First-principles data

Ga3Zn4CuY2 in P-4m2
functional: r2SCAN meta-GGA
cell parameter a: 4.089 angstrom
lattice constant c: 10.50 angstrom
density ρ: 6.732 g cm⁻³
average nearest-neighbor distance: 2.579 angstrom

ZnCu2GeS2Te2 in C2, biaxial ε∥ = +2.4%, (001) plane
functional: HSE06 hybrid DFT
cell parameter a: 12.92 angstrom
lattice constant b: 5.808 angstrom
lattice constant c: 5.550 angstrom
density ρ: 5.179 g cm⁻³
average nearest-neighbor distance: 2.400 angstrom
minimum first-shell distance around Cu: 2.357 angstrom

NiCoZr2 in Amm2, uniaxial [001] strain of -1%
functional: r2SCAN meta-GGA
cell parameter a: 4.065 angstrom
lattice constant b: 3.254 angstrom
lattice constant c: 9.814 angstrom
density ρ: 7.676 g cm⁻³
average nearest-neighbor distance: 2.642 angstrom
minimum first-shell distance around Zr: 2.653 angstrom

Pd3V2 in I4/mmm, uniaxial [110] strain of +3%
functional: r2SCAN meta-GGA
cell parameter a: 2.718 angstrom
lattice constant c: 19.27 angstrom
density ρ: 9.832 g cm⁻³
average nearest-neighbor distance: 2.632 angstrom
minimum first-shell distance around Pd: 2.617 angstrom
distance from palladium to the furthest atom in its first coordination sphere: 2.903 angstrom

V2ZnO6 in C2, uniaxial [100] strain of -2%
functional: DFT (PBEsol)
remark: doubtful
cell parameter a: 9.612 angstrom
lattice constant b: 3.588 angstrom
lattice constant c: 6.728 angstrom
minimum first-shell distance around Zn: 1.909 angstrom
distance from zinc to the furthest atom in its first coordination sphere: 2.026 angstrom
average strain perpendicular to the loading direction: -0.716 %

Na2FeRuO6 in R-3
functional: DFT (PBEsol)
cell parameter a: 5.242 angstrom
lattice constant c: 12.76 angstrom
density ρ: 4.906 g cm⁻³
average nearest-neighbor distance: 1.950 angstrom

Pd2Co3Fe3 in P4mm, under an applied pressure of 9 GPa
functional: DFT (PBEsol)
cell parameter a: 2.738 angstrom
lattice constant c: 12.23 angstrom
density ρ: 10.09 g cm⁻³
average nearest-neighbor distance: 2.419 angstrom
minimum first-shell distance around Fe: 2.339 angstrom
distance from iron to the furthest atom in its first coordination sphere: 2.815 angstrom

In2AsPS6 in Imm2
functional: HSE06 hybrid DFT
cell parameter a: 7.194 angstrom
lattice constant b: 8.131 angstrom
lattice constant c: 9.151 angstrom
density ρ: 3.275 g cm⁻³
average nearest-neighbor distance: 2.287 angstrom

Ag2O in R-3m, +2.4% biaxial strain in the (0001) plane
functional: r2SCAN meta-GGA
cell parameter a: 3.222 angstrom
lattice constant c: 29.14 angstrom
density ρ: 8.815 g cm⁻³
average nearest-neighbor distance: 2.314 angstrom
minimum first-shell distance around O: 2.293 angstrom
distance from oxygen to the furthest atom in its first coordination sphere: 2.355 angstrom
expt.: unstrained Ag2O (cubic, Pn-3m): density 7.14 g/cm³ (289.65 K)

Al7Ti in Fm-3m
functional: r2SCAN meta-GGA
cell parameter a: 7.979 angstrom
density ρ: 3.096 g cm⁻³
average nearest-neighbor distance: 2.821 angstrom

Ir4AgCu in Amm2, +1.2% uniaxial strain along [010]
functional: r2SCAN meta-GGA
cell parameter a: 4.472 angstrom
lattice constant b: 8.142 angstrom
lattice constant c: 4.740 angstrom
density ρ: 18.09 g cm⁻³
average nearest-neighbor distance: 2.637 angstrom
minimum first-shell distance around Ag: 2.687 angstrom

MoWO6 in P4/mmm, under an applied pressure of 2.5 GPa
functional: r2SCAN meta-GGA
cell parameter a: 3.788 angstrom
lattice constant c: 7.576 angstrom
density ρ: 5.739 g cm⁻³
average nearest-neighbor distance: 1.892 angstrom
minimum first-shell distance around W: 1.894 angstrom
distance from tungsten to the furthest atom in its first coordination sphere: 1.899 angstrom

SiSe2 in C2/c
functional: r2SCAN meta-GGA
cell parameter a: 9.259 angstrom
lattice constant b: 16.51 angstrom
lattice constant c: 9.355 angstrom
density ρ: 3.941 g cm⁻³
average nearest-neighbor distance: 2.280 angstrom
β (conventional cell): 118.8 °
expt.: SiSe2 (phase not stated): density 3.665 g/cm³

ZnCd3SSe3 in P3m1, uniaxial [1-100] strain of -0.75%
functional: HSE06 hybrid DFT
cell parameter a: 4.190 angstrom
lattice constant c: 13.93 angstrom
density ρ: 5.238 g cm⁻³
average nearest-neighbor distance: 2.557 angstrom
minimum first-shell distance around Cd: 2.546 angstrom
distance from cadmium to the furthest atom in its first coordination sphere: 2.647 angstrom

Ru2ScKO6 in P4/mmm, under an applied pressure of 3 GPa
functional: r2SCAN meta-GGA
cell parameter a: 3.913 angstrom
lattice constant c: 7.406 angstrom
density ρ: 5.596 g cm⁻³
average nearest-neighbor distance: 2.058 angstrom
minimum first-shell distance around K: 2.767 angstrom
distance from potassium to the furthest atom in its first coordination sphere: 2.949 angstrom

AsOF in Cc
functional: HSE06+D3
cell parameter a: 4.622 angstrom
lattice constant b: 9.840 angstrom
lattice constant c: 4.591 angstrom
density ρ: 3.500 g cm⁻³
average nearest-neighbor distance: 1.774 angstrom
β (conventional cell): 92.40 °

AlIn3P3As in P3m1, biaxial ε∥ = -0.75%, (0001) plane
functional: HSE06 hybrid DFT
cell parameter a: 4.089 angstrom
lattice constant c: 13.62 angstrom
density ρ: 4.539 g cm⁻³
average nearest-neighbor distance: 2.488 angstrom
minimum first-shell distance around Al: 2.371 angstrom
distance from aluminum to the furthest atom in its first coordination sphere: 2.461 angstrom

La2Se2HF in P-6m2
functional: HSE06 hybrid DFT
cell parameter a: 4.170 angstrom
lattice constant c: 8.125 angstrom
density ρ: 6.185 g cm⁻³
average nearest-neighbor distance: 2.646 angstrom

SnGa5Ba5 in P-6m2, biaxial ε∥ = +2.4%, (0001) plane
functional: r2SCAN meta-GGA
cell parameter a: 6.141 angstrom
lattice constant c: 10.72 angstrom
density ρ: 5.474 g cm⁻³
average nearest-neighbor distance: 3.127 angstrom
minimum first-shell distance around Ba: 3.505 angstrom
distance from barium to the furthest atom in its first coordination sphere: 4.403 angstrom
expt.: unstrained SnGa5Ba5 (P-6m2): a = 5.995, c = 10.86 Å (diffraction)

VZnGa2 in I-4m2
functional: r2SCAN meta-GGA
cell parameter a: 3.643 angstrom
lattice constant c: 8.596 angstrom
density ρ: 7.447 g cm⁻³
average nearest-neighbor distance: 2.576 angstrom
minimum first-shell distance around Zn: 2.576 angstrom
distance from zinc to the furthest atom in its first coordination sphere: 2.817 angstrom

Co5USi3 in P4/mmm, biaxial ε∥ = +2.25%, (001) plane
functional: DFT (PBEsol)
cell parameter a: 3.936 angstrom
lattice constant c: 7.345 angstrom
density ρ: 9.003 g cm⁻³
average nearest-neighbor distance: 2.386 angstrom
minimum first-shell distance around Si: 2.280 angstrom
distance from silicon to the furthest atom in its first coordination sphere: 2.500 angstrom

ZrTa4Mo in Amm2
functional: r2SCAN meta-GGA
cell parameter a: 4.745 angstrom
lattice constant b: 3.290 angstrom
lattice constant c: 14.06 angstrom
density ρ: 13.79 g cm⁻³
average nearest-neighbor distance: 2.785 angstrom
minimum first-shell distance around Ta: 2.758 angstrom

perovskite LuLaO3
functional: r2SCAN meta-GGA
cell parameter a: 6.015 angstrom
lattice constant b: 8.387 angstrom
lattice constant c: 5.825 angstrom
density ρ: 8.179 g cm⁻³
average nearest-neighbor distance: 2.243 angstrom
minimum first-shell distance around O: 2.204 angstrom

Cs2CoF5 in P4/mmm
functional: r2SCAN meta-GGA
cell parameter a: 6.521 angstrom
lattice constant c: 4.027 angstrom
density ρ: 4.070 g cm⁻³
average nearest-neighbor distance: 2.205 angstrom